Simulation summary

monoclinic FeNpO₄ (P2/c)
functional: r²SCAN
mean atomic volume: 11.6 Å³/atom

tetragonal KBCl₄ (I4̄2m)
functional: r²SCAN
ρ: 1.93 g/cm3
formation energy ΔEcp relative to the most competing phases: -44 meV per atom
cohesive energy Ec: 3.58 eV atom⁻¹

triclinic MoOCl₄ (P1̄)
functional: r2SCAN+D4
net magnetic moment μ: 0.00 μB per atom

zavaritskite (BiOF) (P4/nmm)
functional: HSE06
calculated smallest direct gap: 4.51 eV
calculated energy gap including spin-orbit interaction: 4.04 eV
experiment: band gap = 3.4 eV, band gap = 3.64 eV (optical gap)

hexagonal ThCuGa (P6₃/mmc)
functional: r²SCAN
rigidity modulus: 53 GPa
Young's modulus: 136 GPa

rhombohedral perovskite CsGeCl₃
functional: HSE06
calculated smallest direct gap: 2.30 eV

1T-Sc₂CCl₂
functional: r2SCAN+rVV10
ρ: 3.18 g/cm3
formation energy ΔEcp relative to the most competing phases: -59 meV per atom
cohesive energy Ec: 5.63 eV atom⁻¹

PaOF3 (Cc)
functional: r2SCAN+rVV10
formation energy per atom: -4.02 eV atom⁻¹